Computed values

Ga7P2AsSb4 (R3m, no. 160) was studied in optB86b-vdW, where its calculated band gap equals 0.00 eV.

NaAlGeO4 (I-4) (on the lattice of NaGaGeO4) was studied in GW (G0W0@HSE06), where its calculated band gap equals 7.63 eV.

RbAgTiF6 (P312) (on the lattice of KAgTiF6) was studied in HSE06, where its calculated band gap equals 4.83 eV.

Ga3AlCr (R-3m, no. 166) was studied in HSE06, where its calculated band gap equals 0.00 eV.

Within r2SCAN+rVV10+SOC, CsFrAt2 (P4/mmm, no. 123) (+1.6% biaxial strain in the (001) plane, other dimensions held) is found to have a calculated band gap of 2.50 eV.

B1 InAs (on the lattice of InP) was studied in GAM, where its calculated band gap equals 0.00 eV. As measured, unstrained InAs (phase not stated) has a band gap of 0.36 eV (typical value).

Within LDA, Al3PtRu2 (Cmmm, no. 65) is found to have a calculated band gap of 0.00 eV.

Zn4Cu3Au (P4/mmm, no. 123) was studied in LDA (VWN), where its calculated band gap equals 0.00 eV.

Within LDA, InRu3Zr2 (P4/mmm, no. 123) (on the lattice of Ta2Ru3In) is found to have a calculated band gap of 0.00 eV.

BiCaBaBr (R-3m, no. 166) was studied in HSE06, where its calculated band gap equals 2.45 eV.

Ga2NiS4 (C2/m, no. 12) was studied in r2SCANh, where its calculated band gap equals 1.80 eV. In the lab, Ga2NiS4 (trigonal layered, P-3m1) shows an optical gap of 1.5 eV (single crystal, reflectance with Kramers-Kronig analysis).

Mg2RbCsAs2 (P4mm, no. 99) was studied in HSE06, where its calculated band gap equals 1.79 eV.

V2ZrN3 (R32, no. 155) was studied in HSE06, where its calculated band gap equals 0.00 eV.

SrErAu2Ga2 (P-3m1) was studied in PBEsol, where its calculated band gap equals 0.00 eV.

Within optB86b-vdW, Ca4Mg4Sn3Ge (I4mm) is found to have a calculated band gap of 0.00 eV.

Within r2SCAN0, InGaAl4P6 (P3m1) is found to have a calculated band gap of 2.81 eV.

Within r2SCAN, ordered Zn0.75Hg0.25S (Amm2, no. 38) is found to have a calculated band gap of 1.61 eV.

Within HSE06, Ba2AgBr5 (C2/c, no. 15) (on the lattice of AgPb2Br5) is found to have a calculated band gap of 3.60 eV.

Within HSE06, Mo3Nb2Hf (Cmmm, no. 65) (on the lattice of TaNb2Mo3) is found to have a calculated band gap of 0.00 eV.

Li4ZnN2 (R-3m) was studied in HSE06, where its calculated band gap equals 2.03 eV.

In2NAs (P-4m2, no. 115) (-1.6% biaxial strain in the (001) plane) was studied in HSE06, where its calculated band gap equals 0.00 eV.

BaSrCuGe (R3m) was studied in HISS, where its calculated band gap equals 0.00 eV.

Within mTASK, TlAgTe (Pnma, no. 62) is found to have a calculated band gap of 1.37 eV.

Within PBEsol, AlB4N5 (R3m, no. 160) is found to have a calculated band gap of 2.57 eV.

CdAgLaSb2 (P3m1, no. 156) (at 3 GPa) was studied in HSE06, where its calculated band gap equals 0.47 eV.

Within HSE06, Sr3TaN3 (Cmcm) is found to have a calculated band gap of 1.69 eV.

MgCdHgSeTe2 (P1) was studied in HSE06, where its calculated band gap equals 1.40 eV.

Within vdW-DF2, Hf2O (P-3m1, no. 164) is found to have a calculated band gap of 0.00 eV.

Ga3ScO6 (P-6m2, no. 187) was studied in PBEsol, where its calculated band gap equals 2.05 eV.

Tl2Ga3P3S3 (Pm) (on the lattice of Tl2In3P3S3) was studied in HSE06, where its calculated band gap equals 0.98 eV.

Within LDA (VWN), NiAlAs (F-43m) is found to have a calculated band gap of 0.00 eV.

Zn2SrF6 (C2/m, no. 12) was studied in HSE06, where its calculated band gap equals 6.93 eV.